DFT results

Within r2SCAN, HfCrP (space group Pnma, No. 62) is found to have a calculated density of 9.75 g cm⁻³, a ΔE vs. competing phases of 11 meV atom⁻¹, a cohesive energy of 5.36 eV atom⁻¹ and a DOS at EF of 0.25 per eV per atom.

KAgIn2Te4 (space group I-4) was studied in r²SCAN+rVV10, where its mean atomic volume equals 35.3 A^3/atom.

TlCrCl3 (space group Imma, No. 74) was studied in r²SCAN+rVV10, where its E_f equals -1.39 eV atom⁻¹.

Within HSE06, Ba2CdSb2 (space group Cmc21, No. 36) is found to have a calculated bandgap energy of 1.03 eV.

BaTa2O6 (space group P-62c, No. 190) was studied in PBE, where its mean atomic volume equals 16.3 A^3/atom.

Co5Pt (space group P-62m, No. 189) was studied in r2SCAN, where its magnetic moment equals 1.59 μB per atom.

B2 RhGa (space group Pm-3m) was studied in r²SCAN, harmonic, where its min ω_opt(Γ) (r2SCAN, < 0 if imaginary) equals 190 cm-1, its r2SCAN wavenumber of the highest optical mode at Γ excluding the non-analytical term equals 190 cm-1, its lowest r2SCAN vibrational frequency among modes that double the unit cell (negative for an imaginary mode) equals 99 cm-1, its r2SCAN imaginary soft-mode frequency (most negative value, 0 if none) equals 0 cm-1, its highest lattice vibrational frequency from the r2SCAN meta-GGA equals 242 cm-1 and its mean phonon wavenumber at the r²SCAN level equals 161 cm-1.

KAgCu2Te2 (space group C2/m, No. 12) was studied in r²SCAN+rVV10, where its calculated smallest direct band-gap energy Eg,dir equals 0.57 eV.

Within r2SCAN, U2Sb (space group Pnma, No. 62) is found to have a mean atomic volume of 25.2 A^3/atom.

LaPTe (space group Cmmm, No. 65) was studied in HSE06, where its mean atomic volume equals 27.9 A^3/atom.

Within PBEsol, Sc3Fe2Si3 (space group Cmcm, No. 63) is found to have a magnetic moment of 0.00 μB per atom.

K3GaF6 (space group Fm-3m) was studied in PBE, where its calculated bandgap energy equals 5.80 eV.

Within r²SCAN+rVV10, AgInTe2 (space group Ibam, No. 72) is found to have a bulk modulus K of 24 GPa. Experimentally, AgInTe2 (chalcopyrite, I-42d) has a bulk modulus of 29.6 GPa.

SiS2 (space group I4/mcm, No. 140) was studied in r²SCAN0, where its E_f equals -0.81 eV atom⁻¹. When SiS2 (Ibam) is measured, the formation enthalpy is -250.6 kJ/mol, or -0.8658 eV/atom (298 K).

Within PET-MAD, in a cluster expansion on structures that the potential relaxed and DFT didn't, AcSbTe (space group Pnma, No. 62) (pair: Sb Te) (remark: or higher) is found to have a T for full site disorder (MLIP-based CE) of 4000 K.

Within r²SCAN+rVV10, Rb2ReI2Cl4 (space group I4/m, No. 87) is found to have a magnetic moment of 0.00 μB per atom.

RbAg2SbS4 (space group I-42m, No. 121) was studied in r2SCAN, where its calculated density equals 4.38 g cm⁻³, its ΔE vs. competing phases equals 10 meV atom⁻¹ and its cohesive energy equals 3.10 eV atom⁻¹.

K2MgSiSe4 (space group I-42m, No. 121) was studied in HSE06, where its calculated smallest direct band-gap energy Eg,dir equals 3.71 eV.

NH4CoCl3 (space group P63, No. 173) was studied in r²SCAN+rVV10, where its E_f equals -0.83 eV atom⁻¹.

Within r2SCAN, AlV2S4 (space group I-4m2, No. 119) is found to have a magnetic moment of 0.00 μB per atom.

RbHoO2 (space group R-3m, No. 166) was studied in r2SCAN, where its mean atomic volume equals 16.8 A^3/atom. Measurements on it find a volume of 16.76 Å³/atom (diffraction).

NaFeCl4 (space group P212121, No. 19) was studied in r²SCAN+U+rVV10 fit to orders, where its spin-wave bandwidth from exchange constants fitted to magnetic orderings equals 2 meV, its paramagnetic Curie temperature θp by total-energy mapping of magnetic orders equals -11 K and its spin-wave speed c from a spin model fitted to the energies of magnetic orderings equals 0.8 km s⁻¹.

Within r²SCAN+D4, SbBrF2 (space group P21, No. 4) is found to have an E_f of -1.86 eV atom⁻¹.

Within rev-vdW-DF2, ordered RbI0.25Br0.75 (space group Im-3m, No. 229) is found to have an E_f of -1.71 eV atom⁻¹.